DFT results

AgAl4Ni2Ru (P4/mmm), Li on the Ag site, on 1 of 4 sublattice sites / PET-OMAD-S (machine-learned potential) / substitution energy E_sub -0.4 eV
FeNi (11-20) surface (R-3m), film thickness 8.7 Å / DFT-PBEsol / electronic DOS in a window of about ±0.2 eV centered on the Fermi energy 1.018 states/eV per atom / near-EF spin polarization -66.57 % / largest atomic spin magnetic moment 2.910 Bohr magnetons
GaInSSe (P63mc), sheet, layer number N = 1 / r2SCAN+D3(BJ) / cleavage energy 0.3 J m-2
Ga3AsSb2 (I-4m2), neutral Sb-on-Ga antisite (next to 4 Sb), 30-atom cell, from the pure elements / PET-OMAD-S (machine-learned potential) / formation energy E_f 1.4 eV
trigonal magnesium bismuthide (11-20) surface, film thickness 9.4 Å / revPBE+D3(BJ) / IP 3.8 eV
HfZrSe3Te (Pm), Nb substituting for Zr, 1 in 4 / PBE+D3(BJ) (remark: doubtful) / electronic DOS in a window of about ±0.4 eV centered on the Fermi energy 0.309 states/eV per atom
CN2Nb2W (P3m1), P on the N site (next to 6 Nb), on 1 of 8 sublattice sites / DFT-PBE (remark: doubtful: it includes the strain energy of another functional's geometry) / substitution energy E_sub 2.6 eV
FeNi3 (100) surface (Pmmn), film thickness 8.1 Å / DFT-PBE / mean nearest-neighbour distance 2.463 Å / geometric slab thickness excluding atomic radii 6.088 Å / minimum distance between any two atoms 2.457 Å
SnSiO4 (Cmmm), (010) surface, 12.9 Å film / PW91 / electron affinity (EA) 5.8 eV
NiSb2 (Pnnm) / r2SCAN+rVV10 / volume 21 Å³/atom; vs measured: volume = 19.00 Å³/atom (diffraction)
NiSiAs (F-43m) / revPBE / electronic DOS in a window of about ±0.2 eV centered on the Fermi energy 0.521 states/eV per atom / average vF 6.288 10⁵ m/s
Pb2SSe (R-3m) / PET-OMat-S (machine-learned potential) / E_form -0.6 eV per atom